When ZnFeSe₂ in P4̄m2 is calculated with LDA (remark: not the ground state), the density of states within about 0.2 eV of the Fermi level is 1.007 states/eV per atom, the mean Fermi velocity is 1.306 10⁵ m/s, the spin polarisation near the Fermi level is -71.86 % and the largest spin moment on one atom is 3.072 μB. Experiment gives unstrained ZnTe (cubic, F-43m) a band gap of 2.26 eV (300 K). When zinc telluride (ZnTe) in F4̄3m (biaxially strained by +1% in the (001) plane, cell otherwise fixed) is calculated with HSE06@PBE, the computed smallest direct gap is 1.769 eV. We ran r2SCAN on a sheet of Ge2SSe (+2% biaxial strain in its plane) (remark: doubtful: it relaxed to a cell whose proportions differ from the given one's by over 8%) and found that its electron affinity is 3.24 eV. When GeC₇ in P4̄3m is calculated with PBEsol, the computed smallest direct gap is 2.381 eV. When L12 Fe3Ga in Pm-3m (-1.5% uniaxial strain along [001]) is calculated with PET-OMat-S (machine-learned potential), the energy relative to the unstrained cell is 0.381 meV/atom and the uniaxial stress, positive in tension is -0.691 GPa. We ran r2SCAN on MgHgZn₂S₄ in P3m1 (P3m1-ordered, unlike-pair fraction 30%) and found that its energy relative to the P3m1 order with 20% unlike pairs is 1.224 meV/atom. We ran PET-OMat-S (machine-learned potential) on AuPbAlAs2 in Pmmm and found that its formation energy is 0.15 eV/atom. Measurements on Ba2YNbO6 (Fm-3m) find a band gap of 3.8 eV (powder, diffuse reflectance). When Ba2YNbO6 in Fm-3m is calculated with HSE06@PBE, the computed smallest direct gap is 4.880 eV. When a two-dimensional structure of germanium phosphide (GeP) (-2.4% equibiaxial in-plane strain) is calculated with PBEsol (remark: doubtful), the hole mass (harmonic mean over directions) is 0.320 m_e. We ran PBE on Si₄GeC₃ in P4̄3m ((001) plane strained biaxially by -1%) and found that its energy relative to the unstrained cell is 2.259 meV/atom and its mean in-plane stress, positive in tension is -2.909 GPa. We ran PBEsol on RuPtAgAl in P4̄3m and found that its density is 12.24 g/cm³, its mean distance to the nearest neighbour is 2.657 Å and its lattice constant a is 6.160 Å. When ZrTiSi4 in F222 is calculated with vdW-DF2, the density of states within about 0.2 eV of the Fermi level is 0.394 states/eV per atom.